## montroydite (HgO) (space group Pnma)
r²SCAN results
volume: 17 Å³ per atom
measured: volume = 16.07 Å³/atom (diffraction)

## ZnTe grown at 900 °C (anion share 0.25) with As at a doping level of 10^18.3 cm⁻³
HSE (33% exact exchange) defect energies in mass action results
remark: in holes, at the solubility limit
log10 of the doping limit per cubic centimeter: 19.56

## MoS₂ grown at 1100 °C (anion share 0.9) with Nb at a doping level of 10^19.4 cm⁻³
HSE06 defect energies with mass action results
log10 hole carrier concentration (cm-3): 18.29
decimal logarithm of the solubility in atoms per cubic centimetre: 20.69
dopant supersaturation: -0.891 eV

## BaAuSi (space group P6̄m2, #187), (112̄1) facet
PBE results
work function Φ: 2.9 eV

## NaMoO₂(PO₄) (space group Fddd, #70)
r²SCAN results
density: 3.12 g/cm3
energy relative to competing phases: 29 meV/atom
cohesive energy: 5.27 eV per atom

## Ca3Pd13 (space group Im-3m)
r²SCAN results
density: 9.45 g/cm3
energy relative to competing phases: 55 meV/atom
cohesive energy: 4.10 eV per atom
DOS at the Fermi level: 1.02 per eV per atom

## RbScS₂ (space group R3̄m, #166)
HSE06 results
calculated smallest direct gap: 3.69 eV

## ⅔ F + ⅓ H on the Si face of 3C-SiC(111) at +2% strain
VASP (PBE) results
E_graft: -0.779 eV per site
ionization energy I: 7.40 eV

## F–Si–O–Si–OH dimer configuration
Quantum ESPRESSO (PBE, equivalent core) results
O(1s) core-electron binding energy shift: -0.01 eV
Si 2p chemical shift for the left atom: 2.18 eV
ΔBE(Si 2p, right atom): 1.80 eV

## BaSrIrAg (space group Pmmn, #59)
PBE results
density: 7.02 g/cm3
cohesive energy: 3.48 eV per atom
DOS at the Fermi level: 0.45 per eV per atom

## Li₃LaBi₂ (space group P3̄m1, #164)
HSE06+D3 results
calculated smallest direct gap: 0.91 eV
density: 7.16 g/cm3
energy relative to competing phases: -37 meV/atom

## Li2Ni2O3 (space group R-3m)
r²SCAN results
calculated smallest direct gap: 2.89 eV

## ZrCuGa (space group P6₃/mmc, #194)
r²SCAN results
density: 7.54 g/cm3
energy relative to competing phases: 25 meV/atom
cohesive energy: 4.63 eV per atom
DOS at the Fermi level: 0.74 per eV per atom

## Ba₂OsH₆ (space group Fm3̄m, #225)
the study of doping limits (r2SCAN, against HSE06's band edges) results
EF − EV at the p-type doping limit: 0.50 eV
n-type Fermi-level pinning position below the conduction band edge: -0.34 eV

## TbNiSi2 (space group Cmcm)
r²SCAN results
formation energy from the elements: -0.9 eV per atom

## ZrTeSe (space group P3m1, #156)
optB86b-vdW results
formation energy from the elements: -1.1 eV per atom